DFT results

According to SOGGA, CoAl7 (Fm-3m) (on the lattice of CoPd7) has a lowest optical phonon frequency at Γ (imaginary shown as negative) of 111.6 cm-1. At the PET-OMat-S (machine-learned potential) level, HfZnN₂ (#122) shows an incompressibility of 137 GPa. According to EAM (force field), Mo₆Ta₄TiZr (#12) (under an applied pressure of 7.5 GPa) (remark: without LO-TO splitting) has a highest-frequency Γ mode without LO–TO splitting of 291 cm-1. At the DFT-LDA level, InAl4Sb5 (I-4) (remark: doubtful) shows an average electron effective mass of 0.16 m0. According to HSE06 hybrid DFT, ZnMgSe₂ (#31) (remark: doubtful: it includes the strain energy of another functional's geometry) has an energy of mixing ΔE_mix (reference states: MgSe and ZnSe, both in space group P42/mnm) of 11.96 meV per atom. At the DFT (PBEsol) level, NbSc₃O (#221) shows a lowest optical phonon frequency at Γ (imaginary shown as negative) of 130.1 cm-1, an EPC constant λ of 0.755 and an electron mean free path at 300 K of 2.252 nm. According to r2SCAN meta-GGA, PbCdF₆ (#148) ((0001) plane strained biaxially by +3%, remaining dimensions unchanged) (remark: without LO-TO splitting) has a highest-frequency Γ mode without LO–TO splitting of 541 cm-1. Measurements on Cu2BaGeS4 (P31) at ambient pressure find a volume of 21.65 Å³/atom (diffraction). According to DFT (PBEsol), Cu₂BaGeS₄ (#152) (under an applied pressure of 1 GPa) has a mean atomic volume of 20.6 Å³/atom. At the LAK level, HfTi2Re (Immm) (remark: doubtful: it includes the strain energy of another functional's geometry) shows a formation energy from the elements of -0.29 eV atom⁻¹. According to PET-OMat-S (machine-learned potential), AlGa₃P₂Sb₂ (#156) (remark: without LO-TO splitting) has a highest-frequency Γ mode without LO–TO splitting of 400 cm-1. According to r2SCAN-L, PtCoHf₂Ge₂ (#156) has a DOS near EF (about ±0.2 eV) of 0.491 states/eV per atom. At the DFT (PBEsol) level, IrB₄ (#166) shows a ρλ figure of merit for basal-plane transport of 12.26 10⁻¹⁶ Ω m², a ρλ product along [001] of 11.19 10⁻¹⁶ Ω m², a Poisson's ratio (Voigt–Reuss–Hill average) of 0.333, an aggregate compressional wave velocity VP of 6.570 km/s, a transverse acoustic velocity vT in polycrystalline form of 3.287 km/s and an elastic-constant Debye temperature TD of 542.7 K. At the rVV10 level, VTe2 (P-6m2) (+2% biaxial strain in the (0001) plane) shows a net spin moment of 0.32 μB per atom. According to r2SCAN meta-GGA, CdNaPS₄ (#82) (remark: without LO-TO splitting) has a highest-frequency Γ mode without LO–TO splitting of 544 cm-1. According to vdW-DF3-opt1, Sn₂RuIrCa (#119) (remark: without LO-TO splitting) has a highest-frequency Γ mode without LO–TO splitting of 241 cm-1. According to HSE06 hybrid DFT, SnGeSi₄ (#156) (+1.6% [0001] uniaxial strain, lateral dimensions fixed) (remark: doubtful) has a calculated VBM–CBM gap of 0.26 eV. According to r2SCAN meta-GGA, Al₄CdP₄Se (#160) has an average electron effective mass of 0.35 m0. At the r2SCAN meta-GGA level, AcLaTl2Se2S2 (P2/m) shows a mean atomic volume of 32.0 Å³/atom. At the optPBE-vdW level, Mn₃ZnTe₄ (#160) (remark: not the ground state) shows a formation energy from the elements of -0.14 eV atom⁻¹. At the r2SCAN+rVV10 level, Ga₃RuMn₂ (#123) shows a DOS near EF (about ±0.4 eV) of 0.524 states/eV per atom, a degree of spin polarisation around EF of -39.67 % and a largest single-site spin moment (m_max) of 3.611 μB. In experiments on HfSrO3 (cubic perovskite, Pm-3m), the band gap is 6.1 eV. At the HSE06 hybrid DFT level, tetragonal HfSrO₃ shows a calculated VBM–CBM gap of 5.72 eV. At the DFT (PBEsol) level, CuPdHfSi₂ (#119) shows a single-crystal elastic constant C33 of 281.3 GPa, a single-crystal elastic constant C44 of 82.59 GPa, a Poisson's ratio (Voigt–Reuss–Hill average) of 0.323, an aggregate compressional wave velocity VP of 5.384 km/s, a transverse acoustic velocity vT in polycrystalline form of 2.751 km/s and an elastic-constant Debye temperature TD of 375.4 K. According to DFT (PBEsol), HfGe₅N₈ (#216) has a formation energy from the elements of -0.28 eV atom⁻¹. At the PET-OMat-S (machine-learned potential) level, Al₃AsSb₂ (#44) shows a mean atomic volume of 27.8 Å³/atom.